Crystal & Symmetry & Method & V/N [Å3/atom] & measured \\
\hline
Ba$_3$Se$_2$S & C2/c & r2SCAN+rVV10 & 34.9 & - \\
Sr3AlAs3 & Pnma & r2SCAN+rVV10 & 27.9 & Sr3AlAs3 (Cmce): volume 28.48 Å³/atom (200 K, diffraction) \\
Au$_2$GeTe & R$\bar{3}$m & r2SCAN meta-GGA & 21.5 & - \\
KPu$_2$S$_3$ & P6$_3$/mmc & r2SCAN+rVV10 & 25.2 & - \\
WCoRuIr & Pmmm & r2SCAN meta-GGA & 13.4 & - \\
AgPuO(PO4) & C2/c & r2SCAN+U & 15.1 & - \\
Ti3Pd4As4 & I-42m & r2SCAN meta-GGA & 18.5 & - \\
MgAl$_3$SiO$_6$(BO$_3$) & Pnma & r2SCAN meta-GGA & 10.9 & - \\